Simulation summary

compound  space group  case  theory  remark  result  expt.
Fe  No. 229  ferromagnetic phase  r2SCAN on rescaled RPBE geometries  this functional tends to overestimate metals' moments  total magnetic moment per atom 2.71 Bohr magnetons per atom  saturation moment per atom 2.22 μB (magnetization)
CH$_3$C(O)CHC(CH$_2$)O/Rh(211)  -  -  rev-vdW-DF2  -  shortest C–Rh bond length between adsorbate and surface 2.14 Å; shortest O–Rh bond length between adsorbate and surface 2.03 Å; maximum C–C bond distance in the adsorbate 1.50 Å; longest intra-adsorbate C-O bond length 1.33 Å  -
a-InGaZnO$_4$ (6.9 OH/nm²)  -  C atom (bonded to 3 H and N; C-N 1.47 Å; one of 5 alike) of intact adsorbed ZrCp(NMe2)3, areal coverage of 0.86 per square nanometer  PBEsol ΔSCF on r2SCAN+rVV10 geometries  its lab check passed, but had no case like this; one small patch, and a learned potential made the glass; the surface is metastable, as it has a lower form; at best metastable, as a reacted form is lower  carbon 1s ionisation energy referred to the adsorbate-free surface's vacuum level after calibration against a single measured line 290.28 eV  -
bare TiN(100)  -  acetic acid adsorbed, 1.16 nm² cell  r2SCAN+rVV10  its electronic state is in doubt  shortest adsorbate–surface O–Ti distance (O of the adsorbate, Ti of the surface) 2.17 Å; shortest adsorbate–surface H–N distance (H of the adsorbate, N of the surface) 1.56 Å; adsorption-induced elongation of the molecule's longest-stretched O-H bond 9 %; q$_{Bader}$ of the adsorbed molecule -0.11 e  -
tetragonal (P42/nmc) HfO$_2$:Y with Y at a cation-site fraction of 6.25% and compensating V_O at an O-site fraction of 1.56%  -  in-plane cell vectors of the polar phase's (111) plane scaled by -3% biaxial strain, own orientation of lowest energy, one special quasi-random Hf$_{30}$Y$_2$O$_{63}$ cell  r²SCAN  not checked against measurements; the tetragonal cell is distorted, and is tetragonal only on average  shortest pseudocubic lattice parameter 5.125 Å; median of the three pseudocubic lattice parameters 5.143 Å; longest pseudocubic axis 5.277 Å  -
monoclinic HfO$_2$  No. 14  Os at the Hf position (Os$_{Hf}$), M$_{tot}$ = 0 μ_B at q = -2, M$_{tot}$ = 1 μ_B at q = -3  HSE  a lower electronic state was found; one charge is never the lowest (negative U); one vibration describes it poorly; from an extrapolated curve; such values missed their lab check  Huang–Rhys factor on the q = -3 potential energy surface, starting from the q = -2 structure 140  -
prereaction complex for gas-phase formation of RhI(PF3)2 and HCl from RhCl(PF3)2 and HI by protonolysis  -  multiplicity: singlet  ωB97X-D3(BJ)  -  Rh–Cl separation for the bond that undergoes scission in the reaction 2.33 Å; MBO of the Rh–Cl bond that breaks in the reaction 0.71; H–I separation for the bond that undergoes scission in the reaction 1.62 Å; MBO of the H–I bond that breaks in the reaction 0.94; Rh–I distance (bond formed in the reaction) 2.65 Å; Mayer bond index of the Rh-I bond that the reaction creates 0.53  -
tetragonal (P42/nmc) ZrO2 with La on 12.5% of the cation sites and compensating vacancies on 3.12% of the O sites, with the dopants clustered on neighbouring sites  -  Zr$_{28}$La$_4$O$_{62}$ cell at its equilibrium lattice parameters  r²SCAN  the same calculation in r2SCAN+rVV10 missed its lab check; the polar phase is strongly distorted; the tetragonal cell is distorted, and is tetragonal only on average  energy relative to the polar o-phase (Pca2_1) -30.4 meV per formula unit  -